Computed values

As measured, Mg2SiO4 (Pnma) has a formation enthalpy of -2174 kJ/mol (298 K). Within MACE-MPA-0 (machine-learned potential), Mg₂SiO₄ (Pbam) is found to have an enthalpy of formation of -2.80 eV atom⁻¹.

An ultrathin sheet of ZrTe₂ (P3̄m1) (layer count 1) was studied in PBE+rVV10L (remark: doubtful: it includes the strain energy of another functional's geometry), where its enthalpy of formation equals -0.78 eV atom⁻¹.

When undoped ZrO2 (phase not stated) is measured, the band gap is 5.8 eV. Within WC, Nb substituting for Zr in ZrO2 (Ccce) (under +1.5% of biaxial strain in the (110) plane, 1 in 8) is found to have a calculated maximum gap around the Fermi energy of 3.119 eV and a calculated energy separation between the highest filled and lowest empty states of 0.000 eV.

Within PBEsol, Sc_Ta⁰ (site 2 of 2) in Ta₂ScLuO₈ (P2) (24-atom supercell, referenced to the pure elements) is found to have an E_f of 4.31 eV.

The (001) face of PtCo (Pmma) (18.2 Å thick film) was studied in PBEsol, where its average distance from each atom to its closest neighbor equals 2.573 Å, its geometric slab thickness excluding atomic radii equals 16.44 Å and its shortest interatomic contact equals 2.523 Å.

Cu₃In₂ScO₆ (C2/m) was studied in MACE-MPA-0+D3(BJ) (machine-learned potential), where its shear sound speed (polycrystalline) equals 2.417 km s⁻¹ and its Debye temperature derived from elastic moduli equals 339.5 K.

The (11-20) surface of GeSi3 (R3m) (7.8 Å film, hydrogen-capped) was studied in r²SCAN, where its calculated minimum vertical band gap equals 1.426 eV.

Within r2SCAN+D3(BJ), As_S in Cd₃S₂Se (P3̄m1) (1 of 8 replaced) (remark: doubtful: the average over energy may be far from the value at the Fermi level itself, and can even change the other way) is found to have a mean density of states in a window of roughly ±0.4 eV centred on EF of 0.243 states/eV per atom.

Experiment gives In0.5Al0.5P (alloy, F-43m) a smallest direct gap of 2.69 eV (film, 5 K). Within PBE0@PBE, Ga_Al in ordered In₀.₅Al₀.₅P (P4̄m2) (1 of 8 replaced) is found to have a calculated maximum gap around the Fermi energy of 2.855 eV and a calculated energy separation between the highest filled and lowest empty states of 2.855 eV.

Within PBE, a film, in (001) orientation, of VO₂ (~7 Å thick, outermost V replaced by Mn) is found to have a magnetization M of 0.60 μ_B/atom.

Within PBE, the (001) face of rocksalt ScN (8.9 Å thick film) is found to have a CBM depth below vacuum of 3.44 eV.

As measured, NbYO4 (C2/c) has a volume of 12.36 Å³/atom (diffraction). Within SevenNet-0 (machine-learned potential), NbYO₄ (P2/c) is found to have a cell volume per atom of 12.7 Å3/atom.

Within PBE, a neutral Mo-on-Pt antisite (site 2 of 4) in TaMoPt4Si6 (Pm) (24-atom cell) is found to have an average displacement of first-nearest-neighbor atoms away from the defect site of -0.003 Å and a largest displacement of a host atom of 0.116 Å.

Zn_Ga (site 1 of 6) in Ga₆PAs₅ (P3m1) (1 of 18 replaced) was studied in r²SCAN, where its unit-cell edge length a equals 3.960 Å, its c-axis lattice parameter equals 19.67 Å, its mean dopant–neighbour distance over the 4 closest atoms equals 2.416 Å and its volume change per atom equals -0.301 %.

When CoCl2 (R-3m) is measured, the optical gap is 3.35 eV (single crystal, charge-transfer absorption edge). Within HSEsol, CoCl2 (P-3m1) (remark: doubtful: the k-points may have missed a band edge, or a crossing of bands) is found to have a calculated E_gap of 3.80 eV.

B2NP (P3m1) was studied in PBEsol, where its unit-cell edge length a equals 2.876 Å, its c-axis lattice parameter equals 4.854 Å, its density equals 3.180 g/cm³, its average distance from each atom to its closest neighbor equals 1.689 Å and its shortest interatomic contact equals 1.590 Å.

Ni_Cu in Al₅CuMoW (P4/mmm) (1 of 4 replaced) was studied in PBE (remark: doubtful), where its mean density of states in a window of roughly ±0.4 eV centred on EF equals 0.308 states/eV per atom.

V_In⁰ in ordered In₀.₅GaAl₀.₅O₃ (R3) (supercell size: 40 atoms) was studied in PBEsol, where its cell spin magnetic moment equals 2.999 μB and its max. atomic spin moment ms equals 0.390 μB.

The (001) face of Zn₂C (P4₂/mnm) (8.2 Å thick film) was studied in optB86b-vdW, where its E_vac − EF equals 4.68 eV.

ReSTe (F4̄3m) was studied in PET-OMAD-S+D3(BJ) (machine-learned potential), where its enthalpy of formation equals -0.46 eV atom⁻¹.

Within PBE, the (11-20) surface of GaAlN2 (P3m1) (4.8 Å film) is found to have a CBM depth below vacuum of 3.92 eV.

Experiment gives PtS (P42/mmc) a volume of 18.36 Å³/atom (diffraction). tetragonal PtS was studied in r²SCAN, where its cell volume per atom equals 18.7 Å3/atom.

When Fe (γ, Fm-3m) is measured, the work function is 4.31 eV (thermionic). The (001) face of fcc Fe (Fm3̄m) (3.5 Å thick film) was studied in PW91 (remark: not the ground state), where its E_vac − EF equals 4.70 eV.

Within PBE, the (100) face of Ga₃PSb₂ (I4̄m2) (4.2 Å thick film) is found to have a γ_surf of 0.38 J m-2.

Within PBEsol, Sb_In⁰ in β-tin-type InSb (supercell size: 32 atoms) (remark: doubtful) is found to have a mean density of states in a window of roughly ±0.4 eV centred on EF of 0.459 states/eV per atom.

Experiment gives Na3SbS4 (P-421c) a volume of 23.39 Å³/atom (diffraction). Within r²SCAN, β-Na₃SbS₄ is found to have a cell volume per atom of 23.1 Å3/atom.

The (10-10) surface of Sc2Al (P63/mmc) (16.8 Å film) was studied in LDA, where its mean density of states in a window of roughly ±0.2 eV centred on EF equals 1.162 states/eV per atom.

Cuᵢ⁰ in A-type La₂O₃ (supercell size: 30 atoms) was studied in PBEsol (remark: doubtful), where its cell spin magnetic moment equals 0.128 μB and its max. atomic spin moment ms equals 0.026 μB.

Experimentally, TiSrO3 (I4/mcm) has a band gap of 3.22 eV (perovskite, single crystal, 8 K, photoluminescence). Within HSE06, tetragonal TiSrO₃ (I4/mcm) is found to have a calculated E_gap of 3.32 eV.

Cu₃YBa₂O₈ (P4/mmm) was studied in r²SCAN, where its mean density of states in a window of roughly ±0.4 eV centred on EF equals 0.450 states/eV per atom.

Within PET-MAD-S 1.6+D3(BJ) (machine-learned potential), ordered WSe₁.₅Te₀.₅ (C2/m) (remark: without LO-TO splitting) is found to have a maximum zone-center phonon frequency (no LO-TO splitting) of 296 1/cm.

Within r²SCAN, the (110) face of cubic double perovskite NbYBa₂O₆ (12.0 Å thick film) is found to have an ionisation energy of 5.41 eV.